## Li4SnH4 in I4/m, No. 87
SevenNet-l3i5 (machine-learned potential) results
remark: doubtful: it relaxed to a cell whose proportions differ from the given one's by over 8%; without LO-TO splitting
ω_max(Γ): 1159 cm-1

## W2MoO9 in Cmmm, No. 65, +1.6% equibiaxial strain in (100), other strain components zero
DFT (PBE) results
remark: doubtful: the gap is so narrow that the bands may be inverted
electron effective mass m*: 0.23 m₀

## Sc4GaN5 in I4/mmm, No. 139, at the lattice parameters of Sc4InN5
DFT (PBE) results
calculated band gap: 0.3 eV

## h-scandium(III) nitride
DFT (PBE) results
E_f: -1.8 eV/atom
experimental value: ScN (Fm-3m): formation enthalpy = -75 kcal/mol (298 K)

## Ruddlesden–Popper Na2La2Ti3O10
r2SCAN meta-GGA results
lattice parameter a: 3.843 Å
unit-cell edge length c: 28.59 Å
calculated density: 4.936 g/cm3
mean nearest-neighbor separation: 2.003 Å
experimental value: a = 3.836, c = 28.538 Å (powder XRD)

## InGaO3 in R3c, No. 161, +3% equibiaxial strain in (0001)
HSE06@PBE results
calculated band gap: 2.8 eV
experimental value: unstrained InGaO3 (β-Ga2O3 type, C2/m): band gap = 3.3 eV (approximate)

## alumotantite (aluminum orthotantalate), -1% equibiaxial strain in (100)
HSE06@PBE results
remark: doubtful: the k-points may have missed a band edge, or a crossing of bands
calculated band gap: 5.3 eV

## HfTa2C3 in Cmmm
DFT (PBEsol) results
calculated density: 14.09 g/cm3
mean nearest-neighbor separation: 2.232 Å
lattice parameter a: 4.492 Å
lattice parameter b: 13.47 Å
unit-cell edge length c: 4.490 Å

## In4PAs2Sb in Pmm2
DFT (PBEsol) results
minimum optical phonon frequency ω_min at the Γ point (imaginary modes negative): 33.25 cm-1

## CaNi2Zn3 in P6/mmm, No. 191
DFT (PBE) results
net spin moment: 0.0 μ_B/atom

## 3C-carborundum in F-43m, No. 216, +1.5% [110] uniaxial strain, lateral dimensions fixed
HSE06 hybrid DFT results
calculated band gap: 2.2 eV
experimental value: unstrained SiC (β (cubic, 3C), F-43m): band gap = 2.3 eV

## WMoS4, free-standing 2D crystal, +0.75% in-plane biaxial strain
DFT (PBE) results
EA: 4.3 eV

## Ru7Co in Pmmm, No. 47, +1.6% equibiaxial strain in (001)
SevenNet-l3i5 (machine-learned potential) results
strain energy per atom: 9.496 meV/atom
mean in-plane normal stress in the tension-positive convention: 6.931 GPa

## Ba4HfO6 in R-3c, No. 167, +1% equibiaxial strain in (0001), other strain components zero
DFT (PBE) results
remark: doubtful
strain energy per atom: 1.755 meV/atom

## B2NP in R3m, +0.8% uniaxial strain along [0001]
DFT (PBEsol) results
lattice parameter a: 2.890 Å
unit-cell edge length c: 14.53 Å
calculated density: 3.157 g/cm3
mean nearest-neighbor separation: 1.688 Å
min. B–1NN distance: 1.582 Å
longest center-to-vertex distance in the B coordination polyhedron: 1.975 Å

## zincite (zinc monoxide)
DFT (PBEsol) results
lattice parameter a: 3.237 Å
unit-cell edge length c: 5.225 Å
calculated density: 5.698 g/cm3
mean nearest-neighbor separation: 1.973 Å
min. Zn–1NN distance: 1.973 Å
longest center-to-vertex distance in the Zn coordination polyhedron: 1.980 Å
experimental value: a = 3.25, c = 5.213 Å (wurtzite, 298 K), density = 5.6 g/cm³ (zincite, synthetic)